Calculated properties

According to DFT (PBEsol), Rb<sub>2</sub>Nb<sub>3</sub>Tc<sub>3</sub>Te<sub>6</sub> (P-6, hexagonal) has an average volume per atom of 27.5 Å^3/atom.
At the r2SCAN meta-GGA level, HfPdGa (Pnma, orthorhombic) shows an average volume per atom of 17.1 Å^3/atom. As measured, HfPdGa (P-62c) has a volume of 16.99 Å³/atom (293 K, diffraction).
According to r2SCAN+rVV10, BaCd<sub>2</sub>TlSb<sub>3</sub> (Imm2, orthorhombic) has an average volume per atom of 30.9 Å^3/atom.
According to r2SCAN meta-GGA, Li<sub>2</sub>AuBi (Cmcm, orthorhombic) has an average volume per atom of 21.2 Å^3/atom. As measured, Li2AuBi (F-43m) has a volume of 18.38 Å³/atom (diffraction).
At the r2SCAN meta-GGA level, Mg<sub>4</sub>Zr<sub>5</sub>Zn (P4/mmm, tetragonal) shows an average volume per atom of 22.0 Å^3/atom.
At the r2SCAN+rVV10 level, NbSeCl (P63mc) shows an average volume per atom of 21.0 Å^3/atom.
According to r2SCAN+U, Cu<sub>2</sub>CoCl<sub>4</sub> (I-42m, tetragonal) has an average volume per atom of 21.5 Å^3/atom.
At the r2SCAN meta-GGA level, LuZrPt<sub>2</sub>Pb (P4<sub>2</sub>/mnm, tetragonal) (NM calculation) shows an average volume per atom of 20.5 Å^3/atom.
According to r2SCAN meta-GGA, Zr<sub>8</sub>O (Fm-3m, cubic) has an average volume per atom of 20.9 Å^3/atom.
At the r2SCAN meta-GGA level, UBeSi (P63/mmc) shows an average volume per atom of 17.5 Å^3/atom.
According to r2SCAN meta-GGA, Ta3BeB5 (P-62m) has an average volume per atom of 9.3 Å^3/atom.
According to HSE06 hybrid DFT, BaAgOS (C2/m) has an average volume per atom of 21.3 Å^3/atom.
At the DFT (PBE) level, ScTi<sub>4</sub>C<sub>5</sub> (I4/m, tetragonal) shows an average volume per atom of 10.6 Å^3/atom.
At the r2SCAN meta-GGA level, Sc<sub>6</sub>MgZnN<sub>2</sub> (Fm-3m, cubic) shows an average volume per atom of 17.6 Å^3/atom.
At the r2SCAN meta-GGA level, Mg<sub>3</sub>Pd<sub>4</sub>Pt<sub>2</sub>Cu<sub>3</sub> (Pmmm, orthorhombic) (NM calculation) shows an average volume per atom of 14.2 Å^3/atom.
According to r2SCAN meta-GGA, K<sub>3</sub>Cu<sub>2</sub>O<sub>4</sub> (Cmcm, orthorhombic) has an average volume per atom of 16.4 Å^3/atom.